Task: estimate the PBE+D3(BJ) result for hexagonal MoSSe (P-6m2, hexagonal) (ε_biax = +2% in the (0001) plane, all other strains zero).
Answer: calculated band gap 0.33 eV
Measurements on MoSSe (P3m1) find an optical gap of 1.68 eV (film, 1 layer, photoluminescence).

Q: What does r2SCAN+D3(BJ) give for monoclinic W2Se3S (Cm, monoclinic) (biaxially strained by +2.4% in the (001) plane)?
A: The unit-cell edge length a is 11.59 Å, the cell length b is 6.689 Å, the lattice parameter c is 7.462 Å, the density is 8.516 g/cc, the average nearest-neighbor distance ⟨dNN⟩ is 2.482 Å and the d_min(W–first shell) is 2.419 Å.

Task: estimate the PET-OMAD-S (machine-learned potential) result for monoclinic Ta2ZrHfSe8 (P2/m, monoclinic) (remark: doubtful: it includes the strain energy of another functional's geometry).
Answer: E_f -1.05 eV/atom

Task: estimate the r²SCAN result for trigonal NiMo2 (P-3m1, trigonal).
Answer: DOS within ~0.2 eV of EF 1.060 states/eV per atom and mean carrier speed at the Fermi energy 3.778 10⁵ m/s

Task: estimate the GLLB-SC result for cubic InAl3P4 (P-43m, cubic) (biaxially strained by +0.5% in the (001) plane).
Answer: calculated Eg (direct) 2.886 eV

Q: What does GGA-PBE give for rhombohedral IrPd (R-3m, rhombohedral) (biaxially strained by +1.2% in the (0001) plane)?
A: The mean atomic volume is 15.0 Å3/atom.

Task: estimate the GGA-PBEsol result for AuSn2Sb2 (C2/c).
Answer: mean atomic volume 25.1 Å3/atom

Task: estimate the rSCAN result for tetragonal lithium indate (at a pressure of 10 GPa) (remark: doubtful).
Answer: directionally averaged hole effective mass (harmonic mean) 0.829 m_0

Task: estimate the r²SCAN result for monoclinic yttrium(III) oxide (Y2O3) (P2_1/m, monoclinic).
Answer: relative energy E_rel (reference: R-3c structure) 28.88 meV/atom

Task: estimate the rev-vdW-DF2 result for hexagonal aluminium nitride (AlN) (P-6m2, hexagonal).
Answer: calculated band gap 1.78 eV
In experiments on AlN (hexagonal), the band gap is 6.2 eV (300 K, direct).

Task: estimate the PET-OMAD-S (machine-learned potential) result for trigonal Al2NP (P3m1, trigonal).
Answer: mean atomic volume 15.0 Å3/atom

Q: What does optB86b-vdW+U give for monoclinic HfGe3O8 (C2/m, monoclinic)?
A: The directionally averaged hole effective mass (harmonic mean) is 1.577 m_0.